{"compound": "CsKZn2P2", "space_group": "#164", "system": "on the lattice of CsKZn2As2", "method": "HSE", "calculated band gap [eV]": 1.30}
{"compound": "ZnIrF6", "space_group": "#148", "method": "r²SCAN+D3(BJ)", "volume [Å³/atom]": 12.2}
{"compound": "Pr2O2Te", "space_group": "#164", "method": "r²SCAN+SOC", "density of states within about 0.2 eV of the Fermi level [states/eV per atom]": 1.204, "largest spin moment on one atom [μB]": 1.868, "largest orbital moment on one atom, in size [μB]": 0.352}
{"compound": "V6RuCo", "space_group": "#200", "method": "MS1", "density of states within about 0.2 eV of the Fermi level [states/eV per atom]": 0.742}
{"compound": "Ta4ZnPbC2", "space_group": "P-6m2", "method": "vdW-DF", "remark": "doubtful: it includes the strain energy of another functional's geometry", "formation energy [eV/atom]": -0.25}
{"compound": "Au3AgPb4", "space_group": "#160", "method": "SevenNet-l3i5 (machine-learned potential)", "remark": "without LO-TO splitting", "highest zone-center phonon [cm-1]": 95}
{"compound": "C2H6O6", "space_group": "#14", "system": "at 3 GPa", "method": "DD-RSH-CAM", "calculated band gap [eV]": 8.43}
{"compound": "B4P3As", "space_group": "I-42m", "system": "-3% uniaxial strain along [001], other dimensions held", "method": "GGA-PBEsol", "remark": "doubtful", "mean electronic relative permittivity": 9.583, "long-wavelength refractive index (mean over directions)": 3.096}
{"compound": "Ru2AgCu3", "space_group": "Amm2", "method": "r²SCAN+SOC", "density of states within about 0.2 eV of the Fermi level [states/eV per atom]": 1.044}
{"compound": "ZnSe", "system": "started as R3m", "method": "GGA-PBEsol", "volume [Å³/atom]": 22.4, "experiment": "volume 22.76 Å³/atom (diffraction)"}
{"compound": "C17H15NO4", "space_group": "#1", "system": "at 4.5 GPa", "method": "PET-OMat-S+D3(BJ) (machine-learned potential)", "volume [Å³/atom]": 7.8, "experiment": "C17H15NO4 (P1) at ambient pressure: volume 10.02 Å³/atom (293 K, diffraction)"}
{"compound": "CdHg3PbSe5", "space_group": "Imm2", "method": "HSE", "calculated smallest direct gap [eV]": 0.762}
{"compound": "Lu2MoO6", "space_group": "#121", "method": "r²SCAN", "bulk modulus [GPa]": 142}
{"compound": "HfZnMn", "space_group": "#107", "method": "GGA-PBEsol", "density [g/cm³]": 10.73, "mean distance to the nearest neighbour [Å]": 2.641, "lattice constant a [Å]": 3.196, "lattice constant c [Å]": 9.056, "mean distance from the Zn site to its 14 nearest neighbours [Å]": 2.899}
{"compound": "Hf3TiO8", "space_group": "R-3m", "system": "at 4 GPa", "method": "HSE", "change in volume [%]": -1.385}
{"compound": "BaAu2GeS2Se2", "space_group": "#18", "method": "r²SCAN", "hole mass (harmonic mean over directions) [m_e]": 0.537}